At the PBE with independent particles and HSE06's gap, at 589 nm level, LuPrO₃ [Cmcm, no. 63] (gap: HSE06, wavelength: 589, thickness: 500) (remark: 4f levels left out) shows a refractive index at 589 nm, if that lies below the direct gap of 2.16 and a birefringence at 589 nm, if that lies below the direct gap of 0.101.
According to r2SCAN+D4, Cu₂Sb₂Si₂O₁₁ [C2/m, no. 12] (remark: the magnetic order is undecided) has a net magnetic moment of 0.12 μB per atom.
At the r2SCAN+rVV10 level, InSc₂CsSe₄ [R3̄m, no. 166] shows a net magnetic moment of 0.00 μB per atom.
At the r2SCAN+rVV10 level, IrNaO₃ [R3̄, no. 148] shows a density of 7.11 g/cm³, an energy above competing phases of 25 meV/atom and a cohesive energy of 4.65 eV/atom.
According to r2SCAN+U, FeCaSiO₄ [Imma, no. 74] has a density of 4.05 g/cm³. Experiment gives FeCaSiO4 (kirschsteinite, Pnma) a density of 3.564 g/cm³ (298 K).
At the r2SCAN meta-GGA level, NiAs-type cobalt arsenide shows a volume of 13.4 Å³ per atom. Experiment gives CoAs (Cmcm) a volume of 13.43 Å³/atom (diffraction).
According to r2SCAN+U+rVV10, Mn₃TeI₄ [R3m, no. 160] has a gain of the lowest order found, collinear or not, over the try's own of 3.4 meV per magnetic atom, a gain of a non-collinear order with the crystal held of 3.7 meV per magnetic atom, an angle between the nearest spins that lie on no one line of 120 °, a gain of a non-collinear order over the lowest collinear one of 3.1 meV per magnetic atom, a gain of a non-coplanar order over the lowest flat or collinear one of 0.0 meV per magnetic atom and a lead of the lowest order, collinear or not, over parallel spins of 30 meV per magnetic atom.
At the r2SCAN+U level, MnRa₂SiO₆ [P2₁, no. 4] shows a lead of parallel spins with both orders on one structure of -116.2 meV per magnetic atom, a change of the lead of parallel spins for each 1% more volume of 3.15 meV per magnetic atom, an excess volume of parallel spins over the opposed order of 0.46 % and a size of the moments with parallel spins over that in the opposed order of 1.02.
According to r2SCAN meta-GGA, Li₅OCl₃ [P4/mmm, no. 123] has a bulk modulus of 42 GPa.
According to HSE06 hybrid DFT, Cu₃Cs₃As₂ [R3̄m, no. 166] has a net magnetic moment of 0.00 μB per atom.
According to r2SCAN+rVV10, CoVO₅P [C2/c, no. 15] has a largest atomic moment of 2.55 μB, a magnetisation of 0.13 T and a lead of parallel spins over the best other order of -28 meV per magnetic atom.
According to r2SCAN+rVV10, gold(III) fluoride [Cmcm, no. 63] has a net magnetic moment of 0.00 μB per atom.
At the r2SCAN+D4 level, AlO(OH) [Cmc21] shows a net magnetic moment of 0.00 μB per atom.
At the r2SCAN meta-GGA level, ReMoB [Ima2, no. 46] shows a density of 13.76 g/cm³, a cohesive energy of 6.76 eV/atom and a states at Fermi level of 0.512 per eV per atom.
According to evGW0 from r2SCAN, zinc sulfate [I4̄, no. 82] has a least direct gap by evGW0 of 9.51 eV.
At the r2SCAN+rVV10 level, LuLiS₂ [R3̄m, no. 166] shows a formation energy of -2.11 eV per atom.